1. CrIr3 intermetallic (#221), (110)-plane biaxial strain: -1.5%: r2SCAN meta-GGA (remark: without LO-TO splitting) highest phonon wavenumber at q = 0 (without LO–TO splitting) 221 cm-1
2. Ge3O4 (#14), -0.75% uniaxial strain parallel to [001]: r2SCAN+rVV10 (remark: without LO-TO splitting) highest phonon wavenumber at q = 0 (without LO–TO splitting) 801 cm-1
3. FeAuF6 (R-3), -1.6% biaxial strain in the (10-10) plane: r2SCAN meta-GGA (remark: without LO-TO splitting) highest phonon wavenumber at q = 0 (without LO–TO splitting) 516 cm-1
4. PtCoO2 (R-3m), +2.4% biaxial strain in the (0001) plane: PET-MAD-S 1.6 (machine-learned potential) (remark: without LO-TO splitting) highest phonon wavenumber at q = 0 (without LO–TO splitting) 703 cm-1; vs measured: unstrained PtCoO2 (delafossite, R-3m): highest zone-centre phonon 728 cm⁻¹ (A1g, highest of Raman-active modes only, Raman scattering)
5. 3R-InSe, +4.5% shear deformation between [1-100] and [0001]: r2SCAN+D3(BJ) (remark: without LO-TO splitting) highest phonon wavenumber at q = 0 (without LO–TO splitting) 229 cm-1; vs measured: unstrained InSe (γ (3R), R3m): highest zone-centre phonon 225 cm⁻¹ (single crystal, A1 nonpolar mode, Raman scattering)
6. Hf2PtAl3 intermetallic (#65), same cell size and shape as Ti2PtAl3: r2SCAN meta-GGA (remark: without LO-TO splitting) highest phonon wavenumber at q = 0 (without LO–TO splitting) 375 cm-1
7. ZnTa2O6 (P42/mnm), -3% uniaxial strain along [001]: DFT (PBEsol) (remark: without LO-TO splitting) highest phonon wavenumber at q = 0 (without LO–TO splitting) 877 cm-1
8. cesium palladium bromide (CsPdBr3) (#12): r2SCAN+D3(BJ)-ATM (remark: without LO-TO splitting) highest phonon wavenumber at q = 0 (without LO–TO splitting) 260 cm-1
9. Ti2HfSiO8 (#44): MACE-MPA-0 (machine-learned potential) (remark: without LO-TO splitting) highest phonon wavenumber at q = 0 (without LO–TO splitting) 816 cm-1
10. BaAuSn3 intermetallic (#107): PET-OMat-S (machine-learned potential) (remark: without LO-TO splitting) highest phonon wavenumber at q = 0 (without LO–TO splitting) 152 cm-1
11. Pd3In intermetallic (#221), uniaxially strained by +2% along [001], zero transverse strain: r2SCAN meta-GGA (remark: without LO-TO splitting) highest phonon wavenumber at q = 0 (without LO–TO splitting) 187 cm-1
12. beta-ZrBaP2O8: r2SCAN+D3(BJ) (remark: without LO-TO splitting) highest phonon wavenumber at q = 0 (without LO–TO splitting) 1211 cm-1
13. Hf2NiSn3 intermetallic (#166): DFT-LDA (remark: without LO-TO splitting) highest phonon wavenumber at q = 0 (without LO–TO splitting) 276 cm-1
14. BeK2GeTe4 (#82), (001)-plane biaxial strain: +1%: r2SCAN meta-GGA (remark: without LO-TO splitting) highest phonon wavenumber at q = 0 (without LO–TO splitting) 428 cm-1
15. mercury molybdenum fluoride (HgMoF6) (#166): r2SCAN meta-GGA (remark: without LO-TO splitting) highest phonon wavenumber at q = 0 (without LO–TO splitting) 699 cm-1
16. ReMn2Ga intermetallic (#225): MACE-MPA-0 (machine-learned potential) (remark: without LO-TO splitting) highest phonon wavenumber at q = 0 (without LO–TO splitting) 240 cm-1
17. Cd2SCl2 (P-3m1): rev-vdW-DF2 (remark: without LO-TO splitting) highest phonon wavenumber at q = 0 (without LO–TO splitting) 255 cm-1
18. Ba2SeH2 (#139): HSE06 hybrid DFT (remark: without LO-TO splitting) highest phonon wavenumber at q = 0 (without LO–TO splitting) 856 cm-1
19. Cu3PtNi2 intermetallic (#156): DFT (PBEsol) (remark: without LO-TO splitting) highest phonon wavenumber at q = 0 (without LO–TO splitting) 287 cm-1
20. cobalt tin germanide (Co8SnGe) (#12): DFT (PBEsol) (remark: without LO-TO splitting) highest phonon wavenumber at q = 0 (without LO–TO splitting) 332 cm-1
21. B2NP (#115), under 4 GPa: DFT (PBEsol) (remark: without LO-TO splitting) highest phonon wavenumber at q = 0 (without LO–TO splitting) 926 cm-1
22. Zr3S3Se2Te (#156): r2SCAN+D3(BJ) (remark: without LO-TO splitting) highest phonon wavenumber at q = 0 (without LO–TO splitting) 331 cm-1
23. Y2SbO2 (#139): MACE-MPA-0 (machine-learned potential) (remark: without LO-TO splitting) highest phonon wavenumber at q = 0 (without LO–TO splitting) 508 cm-1
24. zinc titanium nitride (ZnTiN2) (#122): PET-OMAD-S (machine-learned potential) (remark: without LO-TO splitting) highest phonon wavenumber at q = 0 (without LO–TO splitting) 755 cm-1
25. La2CCl2 (#164): HSE06+D3(BJ) (remark: without LO-TO splitting) highest phonon wavenumber at q = 0 (without LO–TO splitting) 464 cm-1
26. ZnCoSr2O2Se2 (#156): r2SCAN meta-GGA (remark: not the ground state; without LO-TO splitting) highest phonon wavenumber at q = 0 (without LO–TO splitting) 630 cm-1
27. RbAgAu2Se2 (C2/m): PET-OMat-S (machine-learned potential) (remark: without LO-TO splitting) highest phonon wavenumber at q = 0 (without LO–TO splitting) 239 cm-1
28. cesium yttrium scandium sulfide (Cs2YScS4) (#164): PET-OMat-S (machine-learned potential) (remark: without LO-TO splitting) highest phonon wavenumber at q = 0 (without LO–TO splitting) 321 cm-1
29. anticotunnite Li2S, (100)-plane biaxial strain: -1.5%: r2SCAN meta-GGA (remark: without LO-TO splitting) highest phonon wavenumber at q = 0 (without LO–TO splitting) 489 cm-1; vs measured: unstrained Li2S (Fm-3m): highest zone-centre phonon 373 cm⁻¹ (powder, Raman spectroscopy)
30. potassium indium chloride (KInCl3) (#146), (0001)-plane biaxial strain: +0.5%: r2SCAN meta-GGA (remark: without LO-TO splitting) highest phonon wavenumber at q = 0 (without LO–TO splitting) 259 cm-1
31. radium cadmium phosphide (RaCd2P2) (#164): r2SCAN meta-GGA (remark: without LO-TO splitting) highest phonon wavenumber at q = 0 (without LO–TO splitting) 259 cm-1
32. SnSi6C (#156), under 10 GPa: r2SCAN meta-GGA (remark: without LO-TO splitting) highest phonon wavenumber at q = 0 (without LO–TO splitting) 636 cm-1